Computed values

compound; symmetry; system; measured; theory; remark; result
AlPd2Y; P63/mmc, hexagonal; P = 3 GPa; -; PBEsol; -; average DOS within approximately ±0.2 eV of the Fermi level 0.550 states/eV per atom
NiRuW2; P4/mmm, tetragonal; -; -; HSE06; -; frequency of the lowest Γ-point optical mode (negative values denote imaginary frequencies) 112.7 cm-1
NbLiK2O4; I-4, tetragonal; -; -; MACE-MPA-0 (machine-learned potential); doubtful: it relaxed to a cell whose proportions differ from the given one's by over 8%; "elastic modulus C44 22.17 GPa; Poisson's ratio from the Hill-averaged bulk and shear moduli 0.350; longitudinal wave velocity of the polycrystalline aggregate 4.479 km/s; transverse elastic wave velocity in the polycrystal 2.149 km/s; θD from the mean sound velocity 276.6 K"
ordered AlP0.25As0.75; Amm2, orthorhombic; -; -; PBEsol; -; "mh* (harmonic average over directions) 0.256 m_e; Voigt–Reuss–Hill shear modulus 41.07 GPa; E_Hill 104.3 GPa; Poisson's ratio from the Hill-averaged bulk and shear moduli 0.270; HV (empirical estimate) 6.201 GPa"
Ba3BrCl5; Amm2; -; -; PBEsol; -; incompressibility 31 GPa
GaHg2CuTe3S; Cm, monoclinic; -; -; r2SCAN; -; "a 8.568 Å; unit-cell edge length b 8.638 Å; unit cell dimension c 7.518 Å; ρ 6.859 g cm⁻³; average distance from each atom to its closest neighbor 2.502 Å; angle between the a and c axes of the conventional cell 124.3 degrees"
CuLaMgP2; P3m1, trigonal; under biaxial strain of -2.4% in the (11-20) plane; -; LDA; -; theoretical Eg (direct) 1.048 eV
Ba2Au2Sn; Immm; +3% biaxial strain in the (100) plane, other dimensions held; -; r2SCAN; -; frequency of the lowest Γ-point optical mode (negative values denote imaginary frequencies) 44.11 cm-1
Au3Cs3P2; R-3m, rhombohedral; +0.75% [11-20] uniaxial strain; -; HSE06; -; "theoretical Eg (direct) 1.816 eV; strain energy per atom 0.069 meV per atom; uniaxial stress (tension positive) 0.089 GPa"
LaFCl2; C2/c, monoclinic; in the unit cell of TbFCl2; -; PBEsol; without LO-TO splitting; ω_max(Γ) 498 cm-1
MoTi2In; P4/mmm, tetragonal; -; -; PBEsol; -; θD from the mean sound velocity 364.5 K
AuCuAl2Te4; I-42m; -; -; r²SCAN+SOC; -; mh* (harmonic average over directions) 0.182 m_e
AlRuCl6; R-3m, rhombohedral; -; -; LDA; not the ground state; net magnetic moment μ 0.00 Bohr magnetons per atom
BaSr2NiO4; C2/c; at 2.5 GPa; -; PBEsol; without LO-TO splitting; ω_max(Γ) 635 cm-1
BaSrLaTaO6; Cm; -; -; HSE06+BSE; doubtful; "ground-state direct-exciton binding energy 0.680 eV; BSE refractive index at 589 nm 2.163"
Mg2ZnIn; Cmmm; -; -; vdW-DF3-opt1; -; enthalpy of formation -0.05 eV/atom
Cd5ZnS4Te2; P1, triclinic; -; -; HSE06; -; enthalpy of formation -0.71 eV/atom
Zn2AgHf; F-43m, cubic; -; -; HSE06; -; "average DOS within approximately ±0.2 eV of the Fermi level 0.303 states/eV per atom; mean Fermi speed 8.118 10⁵ m/s; Voigt–Reuss–Hill shear modulus 30.45 GPa; E_Hill 83.63 GPa; elastic modulus C11 127.3 GPa; elastic modulus C12 101.5 GPa"
Au4AgZr; F-43m, cubic; in the unit cell of ZrAgCu4; -; MACE-MPA-0 (machine-learned potential); without LO-TO splitting; ω_max(Γ) 441 cm-1
Al3GaIn2P6; P3m1, trigonal; -; -; PBEsol; -; conduction-band effective mass 0.16 m_e
AlAuHf; F-43m, cubic; -; -; LAK; -; conduction-band effective mass 0.44 m_e
Y2PdAg; P4/mmm; +1% biaxial strain in the (110) plane; -; optB88-vdW; -; theoretical VBM–CBM gap 0.00 eV
KRb3Pd2H4; Amm2; -2.4% uniaxial strain along [010]; -; HSE06; -; "distance from palladium to the furthest atom in its first coordination sphere 1.711 Å; ⟨ε⊥⟩ 0.492 %"
Li2SrSnTe3Se; Cm; -; -; r2SCAN; -; "average distance from Se to its 3 nearest neighbors 2.577 Å; average distance from Te to its 3 nearest neighbors 2.799 Å"
β-selenious anhydride; -; under biaxial strain of +0.8% in the (001) plane; unstrained SeO2 (P42/mbc): volume = 14.58 Å³/atom (139 K, diffraction); r²SCAN+D3(BJ); -; mean atomic volume 14.3 Å3/atom
Zr2Co2BiSb; P-4m2; 1 + 1 superlattice; -; RS-DDH; -; theoretical VBM–CBM gap 1.31 eV
tantalum(V) oxide (Ta2O5); Pmmn, orthorhombic; -; Ta2O5 (Amm2): band gap = 4.0 eV (powder, diffuse reflectance); r2SCAN; -; theoretical Eg (direct) 3.506 eV
K3RbCs2TeS2Se3; P1, triclinic; -; -; PET-MAD-S 1.6 (machine-learned potential); -; "transverse elastic wave velocity in the polycrystal 1.565 km/s; θD from the mean sound velocity 153.0 K"
calcium metagermanate perovskite; Pnma, orthorhombic; -; -; LDA (VWN); -; theoretical Eg (direct) 2.340 eV
LiYS2; I41/amd; -; -; HSEsol+SOC; -; mean atomic volume 19.9 Å3/atom
MoZrS4; Pm, monoclinic; under biaxial strain of -1.5% in the (001) plane; -; LDA; -; mean atomic volume 17.8 Å3/atom
VLiBeO4; I-4, tetragonal; -; -; r2SCAN; -; "frequency of the lowest Γ-point optical mode (negative values denote imaginary frequencies) 227.9 cm-1; average high-frequency dielectric constant 3.352; isotropically averaged refractive index n(λ → ∞) 1.831; ne − no -0.013"